Q: What does r2SCAN give for Li₂Ta₂SeS₃ in P3m1 ([11̄00] axis strained uniaxially by -1.5%)?
A: The lowest Γ-point phonon frequency excluding acoustic modes (imaginary reported as negative) is 44.13 cm^-1, the average ε_∞ is 11.09 and the long-wavelength index of refraction (isotropic average) is 3.331.

Q: What does PBEsol give for Li2InGaO4 in I-4?
A: The lowest Γ-point phonon frequency excluding acoustic modes (imaginary reported as negative) is 152.3 cm^-1.

Q: What does r2SCAN give for C40 chromium disilicide in P6₂22 ((0001) plane strained biaxially by -1.5%)?
A: The lowest Γ-point phonon frequency excluding acoustic modes (imaginary reported as negative) is 212.4 cm^-1, the directionally averaged lattice thermal conductivity κ_L at 300 K is 33.90 W m⁻¹ K⁻¹, the lattice thermal conductivity perpendicular to the c axis at 300 K is 32.67 W m⁻¹ K⁻¹, the lattice thermal conductivity κ_L along c at 300 K is 36.34 W m⁻¹ K⁻¹ and the mean phonon thermal conductivity κ_ph at 300 K, excluding phonon-isotope scattering is 36.65 W m⁻¹ K⁻¹.
As measured, unstrained CrSi2 (P6222) has a thermal conductivity of 6.28 W/(m K), a thermal conductivity of 10.5 W/(m K) (single crystal, in the basal plane, 300 K, less the electrons' part) and a thermal conductivity of 14.5 W/(m K) (single crystal, along c, 300 K, less the electrons' part).

Task: estimate the PBEsol result for TaMo5 in Cmmm.
Answer: lowest Γ-point phonon frequency excluding acoustic modes (imaginary reported as negative) 160.1 cm^-1

Q: What does EAM (force field) give for MgAgCu₂ in I4/mmm?
A: The lowest Γ-point phonon frequency excluding acoustic modes (imaginary reported as negative) is 122.2 cm^-1.

Q: What does CHGNet 0.3.0 (machine-learned potential) give for Nb₂C (diniobium carbide) in P3̄m1 ([0001] axis strained uniaxially by -3.6%)?
A: The lowest Γ-point phonon frequency excluding acoustic modes (imaginary reported as negative) is 50.78 cm^-1.

Task: estimate the PBEsol result for FrCsPb₂F₆ in Fm3̄m ((111) plane strained biaxially by -2.4%).
Answer: lowest Γ-point phonon frequency excluding acoustic modes (imaginary reported as negative) -71.10 cm^-1

Q: What does r2SCAN give for ScNi₄Au in F4̄3m ([111] axis strained uniaxially by +2.4%)?
A: The lowest Γ-point phonon frequency excluding acoustic modes (imaginary reported as negative) is 107.9 cm^-1.

Task: estimate the HSE06 result for K₃TaSeTe₃ in R3m.
Answer: lowest Γ-point phonon frequency excluding acoustic modes (imaginary reported as negative) 43.75 cm^-1

Task: estimate the r2SCAN result for Sc2CS in R3m (+1% biaxial strain in the (0001) plane).
Answer: lowest Γ-point phonon frequency excluding acoustic modes (imaginary reported as negative) 202.3 cm^-1

Q: What does rev-vdW-DF2 give for PdTe2 in P-3m1 (+2% uniaxial strain along [11-20], other dimensions held)?
A: The lowest Γ-point phonon frequency excluding acoustic modes (imaginary reported as negative) is 73.99 cm^-1.

Q: What does PET-OMAD-S (machine-learned potential) give for CsLiS in P63/mmc?
A: The lowest Γ-point phonon frequency excluding acoustic modes (imaginary reported as negative) is 45.40 cm^-1.

Task: estimate the r2SCAN result for SrZrO₂S in P4mm.
Answer: lowest Γ-point phonon frequency excluding acoustic modes (imaginary reported as negative) 143.1 cm^-1, directionally averaged lattice thermal conductivity κ_L at 300 K 13.96 W m⁻¹ K⁻¹, lattice thermal conductivity perpendicular to the c axis at 300 K 16.30 W m⁻¹ K⁻¹, lattice thermal conductivity κ_L along c at 300 K 9.282 W m⁻¹ K⁻¹ and mean phonon thermal conductivity κ_ph at 300 K, excluding phonon-isotope scattering 14.11 W m⁻¹ K⁻¹

Task: estimate the PBEsol result for ZnSnBi₂ in I4̄2d.
Answer: lowest Γ-point phonon frequency excluding acoustic modes (imaginary reported as negative) 25.00 cm^-1

Task: estimate the HSE06 result for Sc₄IrZn₃ in P4/mmm.
Answer: lowest Γ-point phonon frequency excluding acoustic modes (imaginary reported as negative) 58.92 cm^-1

Task: estimate the PBEsol result for Ta₆C₅ in C2/m.
Answer: lowest Γ-point phonon frequency excluding acoustic modes (imaginary reported as negative) 124.2 cm^-1